- Zn2SnGeO6 (space group R3), -3% (0001) biaxial strain: HSE06@PBE calculated smallest direct gap 3.073 eV
- ThRu2Pb2 (space group I4/mmm): GGA-PBEsol density of states within about 0.2 eV of the Fermi level 0.550 states/eV per atom
- BiCl3 (bismuth trichloride), two-dimensional structure, uniaxial strain ε_yy = -1.6%, y in-plane and ⊥ shortest lattice vector: HSE ionization energy 8.53 eV
- ReO3-type tungstic oxide, -1% (001) biaxial strain: GGA-PBEsol (remark: doubtful) lowest optical phonon at the zone centre (negative if imaginary) -317.7 cm⁻¹
- ZrS2 (zirconium(IV) sulfide), two-dimensional structure: GGA-PBEsol electron affinity 5.35 eV
- ZrGe3O8 (space group C222): GGA-PBE (remark: doubtful: it includes the strain energy of another functional's geometry) formation energy -1.85 eV/atom
- NaCrO2 (space group C2/m), -4.5% biaxial strain in the (001) plane: revTPSS (remark: doubtful) mean electron effective mass 1.63 m_e
- SrNb3C6 (space group R3m): GGA-PBE volume 12.8 Å³/atom
- NiW (space group P4/mmm): GGA-PBE lowest optical phonon at the zone centre (negative if imaginary) 171.1 cm⁻¹
- WO2Cl2 (tungsten dioxydichloride) (space group Pmc2_1), ε_[100] = -2%, uniaxial: LDA (remark: doubtful) mean electron effective mass 0.65 m_e
- Ca4Bi2PN (space group Amm2): PET-MAD-S 1.6 (machine-learned potential) (remark: without LO-TO splitting) highest zone-center phonon frequency 399 cm-1
- K2LiVS4 (space group Fddd): LDA mean electron effective mass 1.40 m_e
- GaTe (gallium(II) telluride) (space group R3m): r²SCAN+D3(BJ) volume 30.4 Å³/atom; vs observed: GaTe (C2/m): volume 29.94 Å³/atom (diffraction)
- B4 zinc(II) oxide, -3% (0001) biaxial strain: GGA-PBEsol lowest optical phonon at the zone centre (negative if imaginary) 79.07 cm⁻¹
- SnSiO4 (space group C2), -1.2% biaxial strain in the (010) plane: MACE-MPA-0+D3(BJ) (machine-learned potential) energy relative to the unstrained cell 1.011 meV/atom, mean in-plane stress, positive in tension -0.737 GPa
- fcc nickel, -1.5% (001) biaxial strain: MEAM (force field) energy relative to the unstrained cell 3.907 meV/atom, mean in-plane stress, positive in tension -3.944 GPa
- Ga7AlN8 (space group Cm): revPBE calculated band gap 2.07 eV
- CdHg3Br8 (space group P-42m): PBE+D3(BJ) volume 33.2 Å³/atom
- InGaZnO4 (space group R3m), +1.5% uniaxial strain along [0001]: GGA-PBEsol (remark: doubtful) hole mass (harmonic mean over directions) 0.990 m_e
- NaLaPb2O6 (space group I-42m): GGA-PBE calculated band gap 0.18 eV
- Fe4Co3Pd (space group Im-3m): GGA-PBEsol elastic constant C44 133.3 GPa, largest spin moment on one atom 2.777 μB
- CuGeO2 (space group Cm): rev-vdW-DF2 formation energy -0.87 eV/atom
- Zr3Mo2N5 (space group R-3m), -1% (0001) biaxial strain: GGA-PBEsol strain normal to the (0001) plane 1.067 %
- GaSb (gallium antimonide) (space group P4/mmm): RPBE volume 26.0 Å³/atom
- Au2Zr2MnF14 (space group C2/m): PBE+U largest spin moment on one atom 4.680 μB
- Ru3Ir (space group Pmm2): PET-OMAD-S (machine-learned potential) volume 13.5 Å³/atom
- Ag5CuSn6 (space group P-3m1), biaxially strained by -1.5% in the (0001) plane, cell otherwise fixed: LDA (VWN) density of states within about 0.4 eV of the Fermi level 0.327 states/eV per atom
- InGaNb2S4Se4, two-dimensional structure, same cell size and shape as ScInNb2S4Se4: GGA-PBE (remark: doubtful) electron affinity 5.37 eV
- L12 Ni3Fe, -1.5% (001) biaxial strain: MEAM (force field) energy relative to the unstrained cell 4.868 meV/atom, mean in-plane stress, positive in tension -4.724 GPa
- LaCuS2 (space group P2_1/c), at 4 GPa: GGA-PBEsol calculated band gap 1.16 eV
- InBiPCl, two-dimensional structure: GGA-PBE (remark: doubtful) ionization energy 5.38 eV
- GaAlP2 (space group P3m1), ε_[0001] = -0.5%, uniaxial: r²SCAN hole mass (harmonic mean over directions) 0.350 m_e, energy relative to the unstrained cell 0.284 meV/atom, uniaxial stress, positive in tension -0.898 GPa